Formula  Space group  System  expt.  Theory  Result
rhombohedral tantalum vanadium carbide TaVC<sub>2</sub>  R-3m  -  -  r2SCAN  energy width of the hyperbolic regime 0.00 eV; metric chroma (C*) 5; L* 73; a* value 1; b* 5; plasma energy (minimum over polarisation directions) 4.45 eV
PbAl2S4  Cccm  -  -  r²SCAN, of the electrons alone, at long wavelengths  refractive index 2.437; linear birefringence 0.151
V3Re3OsSi  R-3m  -  -  PBEsol  mean atomic volume 13 Å3/atom
Heusler LuNi<sub>2</sub>Sn  -  -  -  r²SCAN+rVV10, from the optical spectrum  Drude plasma energy ħω_p 4.07 eV
tetragonal ZnBr<sub>2</sub>O<sub>4</sub>  I-42d  -  -  r2SCAN  ε<sub>s</sub> 7
cubic Laves phase MgZn<sub>2</sub>  -  -  MgZn2 (P63/mmc): volume 16.23 Å³/atom (diffraction)  PBEsol  mean atomic volume 16 Å3/atom
tetragonal zinc aluminum selenide ZnAl<sub>2</sub>Se<sub>4</sub>  I-4  temperature: 300, bands: hse06, carriers: holes, doping: 19  -  perturbation theory (r²SCAN)  clamped-ion permittivity ε<sub>∞</sub> used for AMSET transport calculations 5.6
orthorhombic titanium rhodium boride Ti<sub>2</sub>RhB<sub>2</sub>  Cmmm  -  -  r2SCAN  net magnetic moment μ 0.0 Bohr magnetons per atom
orthorhombic NaGe<sub>2</sub>N<sub>3</sub>  Imm2  gap: HSE06, wavelength: 589, thickness: 500  -  an independent-particle absorption spectrum (r²SCAN, shifted to HSE06's gap)  theoretical blueshift of the optical absorption onset from the electronic band gap 0.32 eV; 589 nm refractive index 2.19; 589 nm birefringence 0.053
Li6SrIr3  P-62m  -  -  r2SCAN  ρ<sub>calc</sub> 5.86 g/cm3; cohesive energy (E<sub>coh</sub>) 3.35 eV atom⁻¹; N(E<sub>F</sub>) 0.666 per eV per atom
tetragonal lithium chromium selenide LiCrSe<sub>2</sub>  I4<sub>1</sub>/amd  -  -  r²SCAN+rVV10  ρ<sub>calc</sub> 4.95 g/cm3; cohesive energy (E<sub>coh</sub>) 3.67 eV atom⁻¹; N(E<sub>F</sub>) 0.116 per eV per atom
orthorhombic hafnium nickel silicide HfNiSi<sub>3</sub>  Cmmm  -  -  r2SCAN  theoretical bandgap energy 0.0 eV
K4OBr2  I4/mmm  -  -  r²SCAN+rVV10  ρ<sub>calc</sub> 2.60 g/cm3; energy relative to competing phases 2 meV atom⁻¹; cohesive energy (E<sub>coh</sub>) 3.01 eV atom⁻¹
LaRh2Sb2  P4/nmm  -  -  r2SCAN  ρ<sub>calc</sub> 8.97 g/cm3; energy relative to competing phases -22 meV atom⁻¹; cohesive energy (E<sub>coh</sub>) 4.93 eV atom⁻¹; N(E<sub>F</sub>) 0.58 per eV per atom
TlAgTe  Pnma  -  -  r²SCAN, of the electrons alone, at long wavelengths  linear birefringence 0.333; refractive index 3.915
cubic tin sulfide SnS<sub>2</sub>  Fd-3m  -  SnS2 (hexagonal, P-3m1): band gap 2.3 eV  HSE06  theoretical bandgap energy 2.0 eV